| crystal | symmetry | system | functional | remark | result | experiment |
|---|---|---|---|---|---|---|
| Fe$_2$CoPd | P4/mmm | (001) in-plane biaxial strain of -1.5% | DFT (r2SCAN) | - | density of states within about 0.2 eV of the Fermi level 0.405 states/eV per atom; mean Fermi velocity 5.307 10⁵ m/s; spin polarisation near the Fermi level -41.39 %; largest spin moment on one atom 3.161 μB | - |
| Ba$_2$ZrTiO$_6$ | I4mm | at the lattice parameters of Pb$_2$ZrTiO$_6$ | DFT (PBEsol) | - | mean electron effective mass 0.59 m_e | - |
| Al$_4$HfZrC$_5$ | R3m | (0001) in-plane biaxial strain of -2% | DFT (PBE) | - | density of states within about 0.4 eV of the Fermi level 0.153 states/eV per atom | - |
| FePtNi | P3m1 | -1% biaxial strain in the (0001) plane | DFT (PBE) | - | computed band gap 0.00 eV | - |
| Hf$_3$Nb$_3$Al$_2$C$_4$ | P$\bar{3}$m1 | uniaxially strained by +1.5% along [0001] | PET-MAD-S 1.6 (machine-learned potential) | - | energy relative to the unstrained cell 1.654 meV/atom; uniaxial stress, positive in tension 2.666 GPa | - |
| Ti | Im$\bar{3}$m | - | r2SCAN+rVV10 | - | elastic constant C12 83.52 GPa; elastic constant C44 5.08 GPa; largest spin moment on one atom 1.044 μB | - |
| WMoSe$_2$Te$_2$ | P3m1 | (0001) in-plane biaxial strain of -1.5% | hybrid DFT (HSE06) | - | computed band gap 0.98 eV | - |
| BiMn$_6$CoO$_{12}$ | P1 | - | PBE+U | - | volume 10.8 Å³/atom | - |
| LaPb$_2$NbO$_6$ | P4/mmm | - | DFT (r2SCAN) | doubtful | density 7.600 g/cm³ | - |
| CaF2-type CoSi$_2$ | - | (001) in-plane biaxial strain of -1% | GFN1-xTB (tight binding) | - | volume 13.6 Å³/atom | unstrained CoSi2 (Fm-3m): volume = 12.87 Å³/atom (diffraction) |
| CaZnO$_2$ | R$\bar{3}$m | - | DFT (PBEsol) | without LO-TO splitting | highest zone-center phonon frequency 533 cm-1 | - |
| BaScIr$_6$Si$_4$ | P6/mmm | - | DFT (PBEsol) | - | density 12.25 g/cm³; mean distance to the nearest neighbour 2.544 Å; lattice constant a 5.574 Å; lattice constant c 7.296 Å; mean distance from the Sc site to its 20 nearest neighbours 3.312 Å | - |
| SnGeTe$_2$ | Pmn2$_1$ | at a pressure of 4 GPa | DFT-LDA | - | volume 25.8 Å³/atom | - |
| Mg4SiGe | P4/mmm | -3% uniaxial strain along [100] | DFT (PBE) | - | energy relative to the unstrained cell 6.426 meV/atom; uniaxial stress, positive in tension -3.060 GPa | - |
| CdZnTe2 | P3m1 | - | DFT-LDA | - | computed smallest direct gap 0.458 eV | - |
| W$_2$NbC$_3$ | Immm | - | AM05 | - | density of states within about 0.2 eV of the Fermi level 0.450 states/eV per atom | - |
| wolframite InTaO4 | P2/c | - | DFT (PBE) | - | mean distance from the In site to its 8 nearest neighbours 2.471 Å | - |
| NiCoSi$_4$ | R$\bar{3}$m | at a pressure of 16 GPa | LAK | - | volume 11.9 Å³/atom | - |
| macedonite (PbTiO$_3$) | - | - | DFT-LDA | - | volume 12.0 Å³/atom | volume = 12.63 Å³/atom (diffraction) |
| Hg$_2$Cd$_4$Se$_3$Te$_3$ | P3m1 | - | DFT (PBEsol) | - | bulk modulus 46 GPa | - |
| R8 Ge | R-3 | - | TPSS | doubtful | density of states within about 0.2 eV of the Fermi level 0.108 states/eV per atom | - |
| AlMoN$_2$ | P$\bar{3}$m1 | at the lattice parameters of CrMoN$_2$ | DFT (PBEsol) | - | computed band gap 0.00 eV | - |
| Ge$_4$S$_5$Se$_2$Te | Cm | - | rSCAN | doubtful: it includes the strain energy of another functional's geometry | formation energy -0.14 eV/atom | - |
| SbGaSe$_2$Te | Cm | (100) in-plane biaxial strain of +2% | PBE+D3(BJ) | - | longest distance from Sb to its first shell of neighbours 3.094 Å; strain normal to the (100) plane -2.633 % | - |
| MgCu$_5$O$_6$ | P3m1 | - | BLYP | doubtful: it includes the strain energy of another functional's geometry | formation energy -0.91 eV/atom | - |
| Zn$_6$S$_5$Se | P3m1 | (0001) in-plane biaxial strain of +0.75% | DFT (PBEsol) | - | lattice constant a 3.848 Å; lattice constant c 18.67 Å; density 4.381 g/cm³; mean distance to the nearest neighbour 2.331 Å; shortest distance from S to its first shell of neighbours 2.313 Å; longest distance from S to its first shell of neighbours 2.343 Å | - |
| IrCoNi$_2$Si$_4$ | Pm | - | SevenNet-0 (machine-learned potential) | without LO-TO splitting | highest zone-center phonon frequency 414 cm-1 | - |
| NbW$_3$Se$_6$Te$_2$ | Pm | - | PBE+D3(BJ) | - | lattice constant a 5.833 Å; lattice constant b 3.372 Å; lattice constant c 12.97 Å; density 8.939 g/cm³; mean distance to the nearest neighbour 2.573 Å; β of the conventional cell 90.75 ° | - |
| SrPbSn2O6 | P4/mmm | - | DFT (PBEsol) | - | bulk modulus 160 GPa | - |
| Mg$_4$S$_2$TeSe | P$\bar{4}$m2 | - | PET-OMat-S (machine-learned potential) | - | bulk modulus 45 GPa | - |
| FePt | Imm2 | - | DFT (PBEsol) | - | formation energy -0.15 eV/atom | FePt (P4/mmm): formation enthalpy = -46 kJ/mol (high-temperature direct synthesis calorimetry) |
| Mg$_6$SSe$_5$ | Cm | - | DFT (PBE) | - | hole mass (harmonic mean over directions) 0.603 m_e | - |